Simulation summary

zinc-blende aluminum nitride by GLLB-SC → effective mass of electrons 0.41 m₀
trigonal AuInTe₂ in P3m1 by DFT-PBE → average volume per atom 34.8 A^3/atom
MnBi₂Te₄, atomically thin sheet, both in-plane lattice constants changed by +6% by SevenNet-l3i5 (machine-learned potential) → strain energy Es 31.81 meV per atom, average in-plane stress σ2D (+ tensile, − compressive) 3.479 N/m
LiAuSb in P4/nmm by DFT-PBEsol → average volume per atom 21.8 A^3/atom
2H-silicon carbide, +2.4% uniaxial deformation along [1-100] by DFT-PBE → mean electronic dielectric constant ε∞ 7.068 [experiment: unstrained SiC (P63mc): electronic permittivity 6.84 (along c, long-wavelength limit of Cauchy fit to measured indices)]
tetragonal TaRu in P4/mmm, initial space group Cmmm by DFT-PBE → DOS within ~0.2 eV of EF 0.998 states/eV per atom, average Fermi velocity 4.927 10⁵ m/s
orthorhombic SbGaS₂Te in Imm2 by PBE0 → calculated Eg (direct) 1.045 eV
Heusler Ru₂FeSn by DFT (LDA) → total magnetic moment per atom 0.96 μ_B/atom [experiment: saturation moment per atom 0.825 μB (Heusler, 77 K, in a field of 7 kOe)]
tetragonal KLiH₂S₂ in P-4m2, external pressure of 4 GPa by DFT-r2SCAN (remark: doubtful) → hole eff. mass (directional harmonic avg.) 2.491 m₀
orthorhombic In₈AsPSb₆ in Imm2, -0.75% uniaxial deformation along [100] by DFT-r2SCAN → d_max from Sb to its first coordination shell 2.857 angstrom, average Poisson strain 0.201 %
monoclinic PtNi₃Ge₂Si₂ in Pm, -0.5% uniaxial deformation along [010] by DFT-PBEsol → average volume per atom 13.3 A^3/atom
monoclinic potassium tungstate in C2/m, external pressure of 12 GPa by DFT-PBEsol (remark: doubtful) → hole eff. mass (directional harmonic avg.) 3.617 m₀